First-principles data

monoclinic AgCrFO3 in C2/m
functional: r²SCAN+rVV10
remark: doubtful
harmonic average of the effective mass of holes over crystal directions: 2.430 m0

monoclinic MgO10P2V2 in C2/m, neutral O vacancy defect (Va_O) (site 1 of 4), 30-atom cell
functional: HSE06
remark: doubtful
calculated width of the largest electronic gap close to EF: 2.496 eV

molybdenum ditelluride, Al-for-Mo substitution (Al_Mo) in a sheet, 6.25% Al
functional: PBEsol
ionization energy: 4.75 eV

orthorhombic YFe6Ga6 intermetallic in Immm
functional: SOGGA
average DOS within approximately ±0.4 eV of the Fermi level: 0.582 states/eV per atom
spin polarization near the Fermi level: -26.94 %
largest atomic spin magnetic moment: 1.885 Bohr magnetons
expt.: YFe6Ga6 (alloy, I4/mmm): ordered moment 1.68 μB (for Fe, 15 K, neutron powder diffraction)